TiVC2 (space group Imma) / GGA-PBEsol / average volume per atom: 9.3 A^3/atom
magnesium telluride (MgTe) (space group P6<sub>4</sub>22) / DFT-LDA / average volume per atom: 29.3 A^3/atom [lab value: MgTe (P63mc): volume 32.42 Å³/atom (diffraction)]
MnFe2Si (space group R-3m) / MACE-MPA-0 (machine-learned potential) / average volume per atom: 10.9 A^3/atom [lab value: MnFe2Si (Fm-3m): volume 10.92 Å³/atom (diffraction)]
Ge3N4 (space group I-43d) / GGA-PBEsol / average volume per atom: 11.3 A^3/atom
Pt (space group Fm-3m) / GFN1-xTB (tight binding) / average volume per atom: 17.3 A^3/atom [lab value: volume 15.08 Å³/atom (diffraction)]
Mo2CoNi2 (space group I4mm) / GGA-PBEsol / average volume per atom: 12.3 A^3/atom
ordered Ti<sub>3</sub>Ga<sub>0.5</sub>Al<sub>0.5</sub>C (space group P4/mmm) / MACE-MPA-0 (machine-learned potential) / average volume per atom: 14.2 A^3/atom
CsAuCuBr<sub>3</sub> (space group Ama2) / GGA-PBE / average volume per atom: 34.7 A^3/atom
zinc-blende gallium monophosphide / GGA-PBEsol / average volume per atom: 20.6 A^3/atom [lab value: volume 20.24 Å³/atom (diffraction)]
CoRuSi<sub>2</sub> (space group P4mm), pressure: 3 GPa / GGA-PBE / average volume per atom: 12.2 A^3/atom
dicalcium germanate (Ca<sub>2</sub>GeO<sub>4</sub>) (space group P2<sub>1</sub>/c) / r²SCAN / average volume per atom: 14.2 A^3/atom [lab value: Ca2GeO4 (Pnma): volume 14.46 Å³/atom (295 K, diffraction)]
NiO (space group P42/mmc) / PET-OMAD-S (machine-learned potential) / average volume per atom: 9.5 A^3/atom [lab value: NiO (Fm-3m): volume 9.12 Å³/atom (diffraction)]
Ba<sub>4</sub>Co<sub>2</sub>Cr<sub>2</sub>O<sub>9</sub> (space group Fmm2) / PBE+U / average volume per atom: 15.3 A^3/atom
Y2PTe2Se (space group P-3m1) / GGA-PBEsol / average volume per atom: 24.8 A^3/atom
β-lithium aluminide (space group Fd-3m) / RPBE / average volume per atom: 16.5 A^3/atom
MnP-type nickel monogermanide, biaxially strained by -3.6% in the (001) plane / MACE-MPA-0 (machine-learned potential) / average volume per atom: 13.4 A^3/atom [lab value: unstrained NiGe (Pnma): volume 13.40 Å³/atom (diffraction)]
4H-zinc(II) sulfide (space group P6<sub>3</sub>mc), biaxially strained by +1.2% in the (0001) plane / DFT-LDA / average volume per atom: 19.3 A^3/atom [lab value: unstrained ZnS (4-layer polytype, P63mc): volume 19.81 Å³/atom (diffraction)]
ordered Hf<sub>0.5</sub>Ti<sub>0.5</sub>O<sub>2</sub> (space group I-4m2), pressure: 6 GPa / GGA-PBEsol / average volume per atom: 12.2 A^3/atom
Sn<sub>2</sub>Si<sub>2</sub>CGe<sub>3</sub> (space group R3m), biaxially strained by -2% in the (0001) plane / GGA-PBEsol / average volume per atom: 20.8 A^3/atom
zinc germanium dinitride (ZnGeN<sub>2</sub>) (space group Pmc2<sub>1</sub>) / AM05 / average volume per atom: 11.4 A^3/atom [lab value: ZnGeN2 (Pna21): volume 11.40 Å³/atom (diffraction)]
Ge11C (space group Cm) / SevenNet-0 (machine-learned potential) / average volume per atom: 21.1 A^3/atom
ordered Zr<sub>0.4</sub>Ti<sub>0.6</sub>N (space group C2/m) / GGA-PBEsol / average volume per atom: 10.4 A^3/atom
ordered TiTa<sub>0.5</sub>Nb<sub>0.5</sub>Si<sub>4</sub> (space group Pm) / r²SCAN / average volume per atom: 14.5 A^3/atom
Ba<sub>2</sub>RuNbO<sub>6</sub> (space group P4/mmm), biaxially strained by +0.8% in the (110) plane / GGA-PBE / average volume per atom: 13.7 A^3/atom